{"formula": "NbRuNiAl", "sg": "I-4m2", "case": "at 4 GPa", "xc": "PBEsol", "density of states within about 0.2 eV of the Fermi level [states/eV per atom]": 0.647, "mean Fermi velocity [10⁵ m/s]": 2.352}
{"formula": "B₂PAs", "sg": "P4̄m2", "case": "+1.5% biaxial strain in the (100) plane", "xc": "r2SCAN", "lowest optical phonon at the zone centre (negative if imaginary) [cm⁻¹]": 259.9}
{"formula": "Na2YBiTe3Se", "sg": "Pm", "case": "+2% biaxial strain in the (010) plane, other dimensions held", "xc": "HSE06", "calculated smallest direct gap [eV]": 2.200}
{"formula": "TiHf2NbC2", "sg": "Pm", "xc": "PBEsol", "volume [Å³/atom]": 15}
{"formula": "wurtzite InP", "sg": "P6₃mc", "xc": "PBEsol", "volume [Å³/atom]": 25, "experimental value": "InP (F-43m): volume 25.03 Å³/atom (diffraction)"}
{"formula": "GaIrMg", "sg": "I4mm", "xc": "LDA", "remark": "without LO-TO splitting", "highest zone-center phonon [cm-1]": 330}
{"formula": "TiSi₄TaC₆", "sg": "P3m1", "xc": "PBEsol", "remark": "doubtful", "resistivity from phonons at 300 K (in the basal plane) [μΩ cm]": 106.1, "resistivity from phonons at 300 K (along c) [μΩ cm]": 2514, "electron-phonon coupling constant λ": 0.539, "electrons' mean free path at 300 K [nm]": 2.809}
{"formula": "Ga₃Ni₆Nb₂Hf", "sg": "Immm", "xc": "r2SCAN", "density of states within about 0.4 eV of the Fermi level [states/eV per atom]": 0.638, "highest zone-centre vibration of the computed cell [cm⁻¹]": 231.2}